DFT results

crystal & space group & case & method & result & experimental value \\
\hline
TiPdPb & F-43m & - & SOGGA11-X & calculated min. direct gap 2.878 eV & - \\
α-calcium fluoride & - & +1% uniaxial strain along [111] & HSE & calculated min. direct gap 9.582 eV; direction-averaged hole mass m_h (harmonic mean) 1.956 m₀; strain energy E_s 0.360 meV atom⁻¹; σ_uniaxial (tensile > 0) 0.834 GPa & unstrained CaF2 (Fm-3m): smallest direct gap 12.1 eV (far-UV reflectance) \\
ZrSn2PtS8 & P3m1 & - & HSE & calculated min. direct gap 2.066 eV & - \\
Rb2SnBrI3 & I4mm & on the lattice of Cs2SnBrI3 & HSE & calculated min. direct gap 1.397 eV & - \\